Computed values

With r²SCAN+DMFT at 600 K with a fixed double counting, we obtain for CoNi8 in #63 (double counting: fixed, bands: r2scan, kelvin: 600) a magnetic ions' share of the states at the poorer edge of the gap by DMFT, taken as 0 if there is no gap or a wide band sets it of 0.00 % and a mean lasting moment of the Co atoms by DMFT of 1.03 μB. With r²SCAN+rVV10, we obtain for TiSn3O5 in #13 a formation energy of -2.06 eV per atom. Calculations on Ag2CoGe2Te5 in P-3 with r²SCAN+rVV10 yield a volume of 25.0 Å³ per atom. Calculations on LiFe3Co3P4 in P-6m2 with r2SCAN yield a volume of 11.5 Å³ per atom. Calculations on Mn3MoN4 in #38 with r2SCAN yield a density of 6.81 g/cm³, an energy above competing phases of 50 meV/atom, a cohesive energy of 4.88 eV/atom and a states at Fermi level of 0.30 per eV per atom. Calculations on SiTe3 in #33 with r²SCAN+rVV10 yield a calculated band gap of 1.04 eV. Calculations on ScRuMoO6 in P42nm with r2SCAN yield a formation energy of -2.26 eV per atom. With r2SCAN, we obtain for Y2MgRuO6 in #11 a calculated least direct gap of 0.43 eV. Calculations on the (12-32) surface of ScNbMn4 in R3m with r²SCAN+rVV10 yield a surface energy of 2.18 J/m². Calculations on MgZnGa2AlAs3S2 in R3m with HSE06 yield a net magnetic moment of 0.00 μB per atom. With r2SCAN, we obtain for FeGaB in #47 a density of 6.70 g/cm³, an energy above competing phases of 98 meV/atom, a cohesive energy of 4.64 eV/atom and a states at Fermi level of 0.30 per eV per atom. Calculations on MnGeO2(BO3) in #14 with r²SCAN+U yield a formation energy of -2.04 eV per atom. With r²SCAN+U, we obtain for BaMgVF6 in #10 a formation energy of -3.65 eV per atom. Calculations on TaTcSb in #216 with r2SCAN yield a volume of 20.0 Å³ per atom. With r²SCAN+rVV10, we obtain for SrGa2Se4 in I422 a formation energy of -1.22 eV per atom. Calculations on Pb3Se4 in #221 with r²SCAN+rVV10 yield a formation energy of -0.30 eV per atom. Experiment gives Ca4Sb2O (I4/mmm) a volume of 25.53 Å³/atom (diffraction). With r²SCAN+rVV10, we obtain for anti-K2NiF4-type Ca4Sb2O a volume of 25.2 Å³ per atom. In experiments on MoS4 (amorphous), the optical gap is 1.55 eV (film, S/Mo ratio approximately 4, pulsed laser deposited, Tauc plot). Calculations on MoS4 (molybdenum tetrasulfide) in #1 with DD-r²SCANH with spin-orbit coupling yield a calculated band gap of 2.27 eV. With r²SCAN+rVV10, we obtain for Fe2ScSbS5 in P-1 a formation energy of -0.91 eV per atom. Calculations on AuInGa2O6 in #2 with r2SCAN yield a formation energy of -1.54 eV per atom. With HSE06, we obtain for Cs2MnInF6 in P42/mmc a calculated least direct gap of 2.74 eV. With r²SCAN+DMFT at 600 K, we obtain for RuRe2O6 in #14 (double counting: following, bands: r2scan, kelvin: 600) a magnetic ions' share of the states at the poorer edge of the gap by DMFT, taken as 0 if there is no gap or a wide band sets it of 0.00 %. With r²SCAN+rVV10, we obtain for NiCoMnMo4B7N7SeS7Br3Cl3 in #143 a formation energy of -1.15 eV per atom. With r2SCAN, we obtain for CuZrO3 (copper zirconate) in #2 a largest atomic moment of 0.66 μB, a magnetisation of 0.00 T and a lead of parallel spins over the best other order of -12 meV per magnetic atom. With r2SCAN, we obtain for CsK4BaMg8Ga8(NO)F48·2H2O in P1 a shear modulus of 33 GPa and a Young's modulus of 82 GPa. Calculations on HfZn3 in Pm-3m with r2SCAN yield a volume of 16.0 Å³ per atom. Calculations on Li3Be2(PO4)F4 in #82 with r2SCAN yield a density of 2.46 g/cm³, an energy above competing phases of 23 meV/atom and a cohesive energy of 5.18 eV/atom. With r²SCAN+rVV10, we obtain for In3Ga2Sb5 in C2 (remark: without spin-orbit coupling) a calculated band gap of 0.22 eV. With r²SCAN+rVV10, we obtain for BaMg3Cd2Bi4 in #164 a bulk modulus of 40 GPa. With r2SCAN, we obtain for Mo2TcNi3Si3 in #62 a formation energy of -0.47 eV per atom. With r2SCAN, we obtain for SrRhAl in #189 a formation energy of -0.48 eV per atom. Calculations on Y2Mn2Cm2O5Te2F2 in #5 with r2SCAN yield a volume of 17.2 Å³ per atom.